Simulation summary

* LiSrH2I [#99]: DFT-r2SCAN formation energy -0.9 eV per atom
* La5YF18 [#5]: DFT-PBEsol formation energy -4.2 eV per atom
* Tl2PdSe2 [Cmcm]: r2SCAN+rVV10 formation energy -0.4 eV per atom
* Pb5Bi2O4F8 [P-1]: r2SCAN+rVV10 formation energy -2.0 eV per atom
* BrF5 [I4]: DFT-r2SCAN formation energy -1.0 eV per atom
* Li5Sc3 [#123]: DFT-r2SCAN formation energy 0.1 eV per atom
* hexagonal CdSe: r2SCAN+rVV10 formation energy -0.7 eV per atom [measured: formation enthalpy = -140 kJ/mol (298 K, thermochemical tables)]
* RbCuO [#63]: rev-vdW-DF2 formation energy -1.0 eV per atom
* Y2Zr3O9 [#1]: DFT-HSE06 formation energy -3.6 eV per atom
* CuZr2S4 [#227]: DFT-r2SCAN formation energy -1.5 eV per atom
* PtTe [#166]: r2SCAN+rVV10 formation energy -0.2 eV per atom
* Pt2B [#164]: DFT-PBE formation energy -0.2 eV per atom
* Th4GeAs3 [#221]: DFT-PBEsol formation energy -1.2 eV per atom
* BaCd2 [Imma]: r2SCAN+rVV10 formation energy -0.4 eV per atom
* NaAg2BiO4 [#13]: DFT-r2SCAN formation energy -0.8 eV per atom
* SnCl3 [#148]: DFT-r2SCAN formation energy -1.1 eV per atom